compound & symmetry & system & method & remark & volume [Å³ per atom] & measured \\
\hline
In3Sn2PbSb3 & R3 & - & PBEsol & - & 28.7 & - \\
CuB2O4 & #15 & - & r2SCAN & not the ground state & 8.0 & CuB2O4 (I-42d): volume = 8.82 Å³/atom (diffraction) \\
MgMn2Au2Sn & #44 & - & HSE06 & not the ground state; doubtful: it relaxed to a cell whose proportions differ from the given one's by over 8% & 20.1 & - \\
Cd2Mg2S3Se & #38 & - & PBEsol & - & 24.4 & - \\
ZrSnSSe3 & #156 & 0.5 GPa & rVV10 & - & 25.5 & - \\
TiAlCo2 & P4/mmm & - & r2SCAN & - & 12.3 & - \\
HfS3 & #11 & -4.5% [010] uniaxial strain & optB88-vdW & - & 20.2 & - \\
LiSrP & P-6m2 & -1.2% biaxial strain in the (11-20) plane & r2SCAN & - & 22.1 & - \\